First-principles data

Formula & Space group & System & Functional & Remark & Result & observed \\
\hline
Ir2 Sn3 Ti3 & P-62m & Hf$_\text{Ti}$, 1 in 9 & hybrid DFT (HSE06) & - & ΔE$_{sub}$ -0.05 eV & - \\
Ag1 Ga1 Zn2 & P4/mmm & Cu$_\text{Zn}$, 1 in 16 & DFT (LDA) & doubtful: it includes the strain energy of another functional's geometry & ΔE$_{sub}$ -0.24 eV & - \\
tetragonal strontium titanate & I4/mcm & F$_\text{O}$ (6-fold site), 4.17% F & DD-RSH-CAM & - & calculated ε(lowest unoccupied) − ε(highest occupied) 0.000 eV & - \\
B2 C2 Mg1(001) slab & Pnnm & 6.9 Å film & DFT (r2SCAN) & - & surface energy σ 2.70 J m-2 & - \\
ordered Si$_{0.5}$Ge$_{0.25}$Sn$_{0.25}$ & Ama2 & neutral V$_\text{Sn}$, 32-atom cell, from the pure elements & rev-vdW-DF2 & doubtful: it includes the strain energy of another functional's geometry & formation energy -0.81 eV & - \\
ScPt2Si2 & P4/nmm & Sn substituting for Si (4-fold site), 1 in 16 & r²SCAN+rVV10 & - & density of states within about 0.4 eV of the Fermi energy 0.423 states/eV per atom & - \\
Ge1 Si1 Sn1 & P-3m1 & neutral Si$_\text{Sn}$, 24-atom cell, from the pure elements & PET-OMat-S (machine-learned potential) & - & formation energy -0.15 eV & - \\
At3 Sb1 & R-3 & 2D sheet, 1 layer & rVV10 & - & electron band mass 0.21 m0 & - \\
sodium bismuth titanate & R3 & neutral V$_\text{Na}$, 40-atom cell, from the pure elements & PET-OMat-S (machine-learned potential) & - & formation energy 3.62 eV & - \\
phosphorus & Amm2 & C$_\text{P}$ (site 4 of 4), 1 in 24 & HSE06+D3(BJ) & - & calculated largest energy gap near the Fermi level 0.364 eV; calculated ε(lowest unoccupied) − ε(highest occupied) 0.000 eV & undoped P (black phosphorus (orthorhombic), Cmce): band gap 0.33 eV (4.4 K, scanning tunneling spectroscopy) \\
InGa2Al2Sb5 & Cm & (010) surface, 4.4 Å film & HISS & - & calculated smallest valence-to-conduction band gap at the same k-point 2.143 eV & - \\
SrLaGa2 & P-1 & Cd substituting for Ga (8-fold site), 1 in 16 & hybrid DFT (HSE06) & - & density of states within about 0.4 eV of the Fermi energy 0.531 states/eV per atom & - \\
Fe3 Si1 Zr2 & P6$_3$/mmc & - & N12 & - & density of states within about 0.4 eV of the Fermi energy 0.763 states/eV per atom; spin polarization P close to the Fermi level -18.45 %; max. atomic spin moment m$_s$ 1.626 μB & - \\
Fe3 Sb8 Zn1 & P2/m & Sn$_\text{Sb}$ (site 2 of 4), 1 in 16 & DFT-PBEsol & - & a-axis lattice constant 5.790 Å; unit-cell edge length b 3.272 Å; lattice constant c 13.06 Å; mean dopant-site bond length (CN = 3) 2.594 Å; lattice volume change on a per-atom basis -0.018 % & - \\
As5 In8 P2 Sn1 & P2 & middle pair & mBEEF & doubtful: it includes the strain energy of another functional's geometry & pair interaction energy E$_{int}$ (negative values indicate attraction) -0.114 eV & - \\
SrPtCu4 & P-6m2 & Ni substituting for Cu (6-fold site), 1 in 24 & DFT-PBEsol & - & density of states within about 0.4 eV of the Fermi energy 0.324 states/eV per atom & - \\